First-principles data

compound; symmetry; system; functional; V/N [Å3/atom]; observed
wurtzite aluminum nitride; -; -1.2% biaxial strain in the (0001) plane; PBEsol; 10.4; unstrained AlN (P63mc): volume 10.43 Å³/atom (diffraction)
rhombohedral Y2LuB6; R-3m; -; PET-OMAD-S (machine-learned potential); 11.5; -